Computed values

r²SCAN predicts that intermetallic Mg2Cu3Zn (No. 166) has a volume of 14 Å³/atom.
HSE06 gives K2V3O8 fresnoite a volume of 16 Å³/atom.
r²SCAN gives intermetallic CoPd2Be15 (No. 156) a volume of 9 Å³/atom.
r²SCAN gives cobalt manganese nitride (CoMn2N3) (No. 44) a volume of 11 Å³/atom.
r²SCAN predicts that intermetallic Ti3Nb2Al (No. 65) has a volume of 17 Å³/atom.
GGA-PBEsol gives titanium niobium boride (Ti2Nb5B) (No. 63) a volume of 16 Å³/atom.
r²SCAN predicts that molybdenum chromium carbide (MoCr2C) (No. 63) has a volume of 10 Å³/atom.
r²SCAN predicts that intermetallic Hf8Ti3Ta5Al12 (No. 183) has a volume of 18 Å³/atom.
r2SCAN+rVV10 predicts that In4GeTe5 (I4/m) has a volume of 29 Å³/atom.
r²SCAN gives ZrN (P63/mmc) a volume of 12 Å³/atom. As measured, ZrN (Fm-3m) has a volume of 11.99 Å³/atom (diffraction).
r²SCAN predicts that palladium zirconium sulfide (Pd2ZrS4) (No. 88) has a volume of 18 Å³/atom.
r²SCAN predicts that geikielite (MgTiO3) (R-3) has a volume of 10 Å³/atom. Experiment gives it a volume of 10.25 Å³/atom (diffraction).